DFT results

Formula  Space group  Functional  Result  experiment
marcasite-type MnSb2  Pnnm  r²SCAN  largest spin moment within a sphere 3.55 μB; best other order less best altermagnet -87 meV per magnetic atom  ordered moment 2.7 μB (for Mn, 4 K, powder neutron diffraction)
HfMnSe₃  Ama2  r2SCAN+rVV10  largest spin moment within a sphere 4.23 μB; best other order less best altermagnet -4.4 meV per magnetic atom  -
U2N2S  P-3m1  r²SCAN  largest spin moment within a sphere 1.51 μB  ordered moment 1.3 μB (for U, 4.2 K)
FrNiI3  P63/mmc  r2SCAN+U+rVV10  largest spin moment within a sphere 1.54 μB; best other order less best altermagnet -2.6 meV per magnetic atom  -